Compound  Space group  System  Functional  Remark  Result  lab value
AlPt2Ba2  #166  (11-20) face, 8.7 Å thick film  MS0  -  work function Φ 2.3 eV  -
AlCo2Mn  #225  -  BEEF-vdW  -  magnetic moment 1.0 μB/atom  saturation moment per atom 1.01 μB (bulk)
Bi2SnBa2  #127  (100) face, 8.4 Å thick film  DFT (LDA)  -  work function Φ 2.9 eV  -
GaZnAsS  #160  -  DD-RSH-CAM  -  theoretical max. energy gap near EF 2.202 eV; theoretical energy separation between the highest filled and lowest empty states 2.202 eV  -
Au2RhY  #123  neutral vacant Y site, cell size N_atoms = 32  DFT (LDA)  -  density of states within about 0.4 eV of the Fermi energy 0.371 states/eV per atom  -
Cu2ZnSiO4  C2/m  (010) surface, 5.6 Å film  DFT-HSE06  -  theoretical lowest direct band-gap energy E_dir 2.826 eV  -
BiTi  #198  -  HSE12s  -  theoretical VBM–CBM gap 0.0 eV  -
zirconium germanate  #141  -  SCAN+rVV10  -  mean atomic volume 12 Å³ per atom  ZrGeO4 (I41/a): volume 10.41 Å³/atom (diffraction)
In3PAs2  P63mc  neutral P vacancy, 36-atom cell  DFT-HSE06  -  theoretical max. energy gap near EF 0.249 eV; theoretical energy separation between the highest filled and lowest empty states 0.000 eV; net spin magnetisation per cell 0.998 μB; maximum atom-resolved spin moment 0.110 μB  undoped In3PAs2 (alloy, F-43m): band gap 0.7 eV (0 K, transmission edge and photoluminescence)
silver tetrachloroaurate  -  neutral vacant Cl site (2-fold site) in a sheet, cell size N_atoms = 36  DFT-r2SCAN  doubtful  CBM depth below vacuum 6.2 eV  -
Zr8NO2  #164  (10-10) face, 17.5 Å thick film  DFT-HSE06  -  theoretical VBM–CBM gap 0.0 eV  -
MgNiN  P4/mmm  (110) surface, 6.6 Å film  DFT (LDA)  doubtful: it includes the strain energy of another functional's geometry  surface energy 1.0 J m⁻²  -
Li2PdI6  -  Na substituting for Li in a sheet, 1 in 8  AM05  -  CBM depth below vacuum 5.4 eV  -
HP2-silicon disulfide  -  substitutional Bi impurity at the Si site (site 1 of 3), on 1 of 12 sublattice sites  MGGAC  doubtful  net spin magnetisation per cell 0.370 μB; maximum atom-resolved spin moment 0.082 μB  -
ordered GaP0.2Sb0.8  #82  substitutional Sn impurity at the Ga site (next to 4 Sb), on 1 of 20 sublattice sites  PBEsol+D3(BJ)  doubtful: it includes the strain energy of another functional's geometry  ΔE_sub 0.8 eV  -
MgHf2Ir3  P4/mmm  (110) surface, 6.7 Å film  MGGAC  -  work function Φ 4.5 eV  -
NiCo2Fe4Mn3  #47  (110) face, 8.0 Å thick film  vdW-DF2  doubtful  magnetic moment 0.6 μB/atom  -
Au3Pd4Ti  #139  neutral interstitial H atom, pure-element reservoirs, 32-atom supercell  PET-OMat-S (machine-learned potential)  -  defect formation enthalpy ΔHf 0.4 eV  -
double perovskite PtCoLa2O6  -  -  DFT-r2SCAN  -  frequency of the lowest Γ-point optical mode (negative values denote imaginary frequencies) 78.15 1/cm  -
WYN3  #40  (100) face, 5.6 Å thick film  TM  -  theoretical VBM–CBM gap 1.7 eV  -
In2Al2PSb3  Cmm2  -  DFT-r2SCAN  -  theoretical VBM–CBM gap 0.6 eV  -
hexagonal iron germanide  -  substitutional Al impurity at the Fe site, on 1 of 18 sublattice sites  HSE12  -  density of states within about 0.4 eV of the Fermi energy 0.267 states/eV per atom; spin polarisation of the electronic states near the Fermi level 0.90 %; net spin magnetisation per cell 42.25 μB; maximum atom-resolved spin moment 2.832 μB  -
LuSi  P21/m  -  r2SCAN+SOC  -  density of states within about 0.4 eV of the Fermi energy 0.425 states/eV per atom  -
PbSnK4Se2Te2  #6  -  DFT-HSE06  -  theoretical VBM–CBM gap 1.4 eV  -
Ru2WTa3  -  (101)-oriented film, ~9 Å thick ({310} of the parent cubic lattice), outermost Ru replaced by Pt  DFT-HSE06  -  density of states within about 0.2 eV of the Fermi energy 0.553 states/eV per atom  -
HfSr2S4  #55  (100) face, 7.3 Å thick film  rev-vdW-DF2  -  theoretical VBM–CBM gap 1.2 eV  -
Pt3HfSe8  #12  -  DFT-r2SCAN  doubtful: it includes the strain energy of another functional's geometry  E_form -0.7 eV per atom  -
Co9MnV2  #123  -  DFT-r2SCAN  doubtful: it includes the strain energy of another functional's geometry  E_form 0.0 eV per atom  -
AlNaPo2  #140  (101) face, 10.7 Å thick film  DFT-PBEsol  -  ionisation energy 4.8 eV  -
La2Sn5  P2/m  K substituting for La (12-fold site), 1 in 8  DFT-HSE06  -  density of states within about 0.4 eV of the Fermi energy 0.400 states/eV per atom  -
HfLa4As5  #79  (100) face, 9.4 Å thick film  DFT-HSE06  -  density of states within about 0.2 eV of the Fermi energy 0.310 states/eV per atom  -
SnTi2Ba3O9  #164  neutral O self-interstitial, pure-element reservoirs, 30-atom supercell  SevenNet-l3i5 (machine-learned potential)  -  defect formation enthalpy ΔHf 1.6 eV  -